Computed values

formula, space group, system, theory, remark, calculated Eg [eV], experiment
Zr3Se2S, R32, -, WC, -, 0.00, -
half-Heusler ZrPdGe, -, -, MS2, doubtful: the cell isn't fully relaxed, 0.00, -
TiHfCu2Ge4, P4mm, on the lattice of TiTaCu2Ge4, HSE06 hybrid DFT, -, 0.00, -
Pt3Ag, "P4/mmm, no. 123", -, r2SCAN+rVV10, -, 0.00, -
Ca4Zn, I4/mmm, -, optB88-vdW, -, 0.00, -
Mo2ReSSe5, "Cm, no. 8", "(001) in-plane biaxial strain of -2.4%, no out-of-plane cell relaxation", HSE06+D3(BJ), -, 0.00, -
zinc tin phosphide, "P-4m2, no. 115", under biaxial strain of +0.8% in the (001) plane, CAM-B3LYP, -, 3.71, "ZnSnP2 (chalcopyrite, I-42d): band gap 1.45 eV (300 K, direct, undoped)"
SrLaAu2P2, P-3m1, -, rSCAN, -, 0.00, -
InGaAs2, "P3m1, no. 156", -, mBEEF, -, 0.00, "Ga0.5In0.5As (alloy): band gap 0.8 eV (polycrystal, 100 K, direct, n = 5e16 to 2.5e18 cm-3, photoconductivity)"
RbNbTe2, "P-6m2, no. 187", -, DFT-LDA, -, 0.44, -
InScGaAl2N5, "Cm, no. 8", -, HSE06 hybrid DFT, -, 3.17, -
GaAlB2P4, "Cm, no. 8", -, r2SCAN meta-GGA, -, 0.94, -
Cs2SrMg2S4, "C2/m, no. 12", under biaxial strain of +1.6% in the (001) plane, DFT (PBEsol), -, 2.59, -
CuHgTlTe3, "Cm, no. 8", -, B3PW91, "doubtful: the k-mesh, or the interpolation on it, may be too coarse", 0.20, -
nickel(II) telluride, "Cmcm, no. 63", constrained to the PtTe lattice, PBEsol+DMFT, -, 0.00, -
LiGaF4, "Cmmm, no. 65", -, HSE12, -, 8.74, -
Ta2NbW5, Pmm2, -, HSE06 hybrid DFT, -, 0.00, -
hexagonal lithium phosphide, -, at 9 gigapascals, GW (G₀W₀@PBEsol), -, 1.17, -
CaMgZnAl, "F-43m, no. 216", at 1.5 gigapascals, DFT (PBEsol), -, 0.00, -
CsNaOsO4, "I-4, no. 82", "(100) in-plane biaxial strain of -1.5%, no out-of-plane cell relaxation", DSH, -, 5.03, -
Sr2ZnTe2F2, "P-4m2, no. 115", "(100) in-plane biaxial strain of +3.6%, no out-of-plane cell relaxation", DFT (PBEsol), -, 1.30, -
GaGe5, "P-6m2, no. 187", -, BLYP, -, 0.00, -
Rb2Na2HgAs2, R-3m, -, evGW@r2SCAN, -, 1.83, -
MgSiN2, P3m1, -, HSE06 hybrid DFT, -, 2.97, "MgSiN2 (wurtzite-type superstructure, orthorhombic, Pna21): band gap 5.6 eV (powder, X-ray absorption and emission spectroscopy)"
MgLa2Y, "P4mm, no. 99", under biaxial strain of -0.8% in the (001) plane, HSE06 hybrid DFT, -, 0.00, -
Ag3Sb, Pmmn, -, TASK, -, 0.00, "Ag3Sb (phase not stated): band gap 0 eV (metallic, no gap)"
CoPd2Al3, "P4/mmm, no. 123", -, HISS, doubtful: it relaxed to a cell whose proportions differ from the given one's by over 8%, 0.00, -
HfNbMoN3, "P312, no. 149", -, HISS, -, 0.00, -
PbGe2, "P-3m1, no. 164", constrained to the SnGe2 lattice, r2SCAN+SOC, -, 0.00, -
LaCu2SiAs, "I4mm, no. 107", -, AM05, -, 0.00, -
α-lithium oxide, -, +0.5% axial strain in the [001] direction, WC, -, 4.78, unstrained Li2O (Fm-3m): band gap 8.0 eV (single crystal)
ScAgPdIn, "I-4m2, no. 119", constrained to the ScIrPdIn lattice, DFT (PBEsol), -, 0.00, -